formula & space group & system & functional & remark & result & experiment \\
\hline
Zr2N2Te & P21/m & - & r2SCAN+D4 & - & ρ 6.14 g/cm3; formation energy ΔE$_{cp}$ relative to the most competing phases 6 meV atom⁻¹ & - \\
Tl$_2$Zr$_3$B$_4$ & P-3m1 & - & r2SCAN+rVV10 & - & V/N 14.8 A^3/atom & - \\
V$_2$NbTiO$_9$Cl & P4/n & - & r2SCAN+U+rVV10 & - & shear modulus G 34 GPa; Young's modulus of elasticity 81 GPa & - \\
CdOHCl & R3m & (11-20)-oriented surface, against: Si & band alignment (HSE06, as a correction to r2SCAN+rVV10) & - & HSE06 conduction-band discontinuity ΔE$_C$ at the lowest-energy face with respect to silicon 0.44 eV; HSE06 valence band offset E$_v$(Si) − E$_v$(material) for the most stable surface 2.45 eV; minimum band offset relative to silicon (HSE06) 0.44 eV & - \\
Co2Zr9S6 & P-62m & - & r2SCAN & - & magnetic moment 0.00 μB/atom & - \\
Li2Rh2ZnAl2Si & P-4m2 & - & r2SCAN & - & formation energy per atom -0.62 eV per atom & - \\
SrBa$_2$Na$_6$Te$_6$ & P-3m1 & - & r2SCAN+rVV10 & - & calculated band gap 2.36 eV & - \\
Cd$_{12}$Hg$_5$GeSe$_6$S$_{12}$ & Cm & (111)-oriented surface & r2SCAN+rVV10 & - & surface energy 0.37 J/m² & - \\
Mg$_6$Sb$_2$Te$_3$ & Imm2 & - & r2SCAN+rVV10 & - & shear modulus G 15 GPa; Young's modulus of elasticity 40 GPa & - \\
VTl$_3$O$_4$ & P6$_3$ & - & r2SCAN & - & shear modulus G 8 GPa; Young's modulus of elasticity 18 GPa & - \\
Mo$_2$W$_3$Ta$_2$As$_2$ & I4/mmm & - & r2SCAN+rVV10 & - & formation energy per atom -0.20 eV per atom & - \\
SnCd$_{14}$Se$_{16}$ & Cmm2 & $\mathrm{Cu_{i}}$ center & r2SCAN+rVV10 & may include the filling of a band & interstitial copper binding energy 0.04 eV & - \\
Mo$_9$W$_2$HfN$_6$ & Imm2 & - & r2SCAN & - & formation energy per atom -0.40 eV per atom & - \\
KBa$_5$PoB$_3$O$_9$ & I4/mcm & $\mathrm{H_{i}}$ center & the study of a defect (r2SCAN, against HSE06's band edges) & - & defect formation energy (DFE) with E$_F$ at the center of the band gap, under defect-favoring growth conditions 0.45 eV & - \\
SnPbI$_6$ & P-3m1 & - & r2SCAN & - & r2SCAN high-frequency relative permittivity 4.41 & - \\
CeNbO4 & C2/c & - & HSE06 & - & calculated band gap 2.85 eV & band gap = 3.25 eV (monoclinic fergusonite, powder, 300 K, diffuse reflectance) \\
NbFeSn & P-62m & (20-21) surface & r2SCAN & - & surface energy 1.45 J/m² & - \\
AlNbScLi & F-43m & - & r2SCAN & - & V/N 17.6 A^3/atom & - \\
palmierite-type Nb$_2$Ba$_3$O$_8$ & - & (10-11)-oriented surface & DD-RSH-CAM, as a correction to r2SCAN+rVV10 & about 1.4 eV more on a face of like energy & DD-RSH-CAM ionization potential 6.76 eV; depth of the DD-RSH-CAM conduction band minimum below the vacuum level -0.93 eV & - \\
RaCO$_3$ & P2$_1$/m & (001)-oriented surface & r2SCAN+rVV10 & - & surface energy 0.36 J/m² & - \\
Zn$_2$Tl$_3$KB$_4$O$_{10}$ & P-1 & - & r2SCAN & - & elongation of the Wulff polyhedron 1.96; flatness of the minimum-surface-energy crystal shape 4.46; area fraction of the dominant facet family in the Wulff shape 75 %; Wulff-shape surface energy Σγ_hkl A$_{hkl}$/ΣA_hkl 0.14 J/m²; formation energy E$_f$ of 5 nm NPs -1.943 eV per atom & - \\
NaLi2Al3Sb2Te2Br2 & P3m1 & - & r2SCAN+rVV10 & - & bulk modulus B 28 GPa & - \\
Zn$_3$Li$_4$S$_5$ & P-4m2 & - & a learned potential, harmonic, on a structure that the potential relaxed and DFT didn't & - & wavenumber of the lowest-lying q = 0 optical phonon computed with an ML potential (negative for an unstable mode) 42 cm⁻¹; maximum phonon frequency at Γ from a machine-learned interatomic potential (no NAC) 525 cm⁻¹; lowest cell-doubling zone-boundary phonon frequency (MLIP, imaginary modes shown as negative) 20 cm⁻¹; largest imaginary phonon frequency from a machine-learning potential (given as negative, 0 if none) 0 cm⁻¹; upper limit of the phonon spectrum predicted by an ML potential 532 cm⁻¹; average vibrational frequency calculated with a machine-learned force field 266 cm⁻¹ & - \\
Zr2GePS2 & P-4m2 & - & r2SCAN & - & bulk modulus B 126 GPa & - \\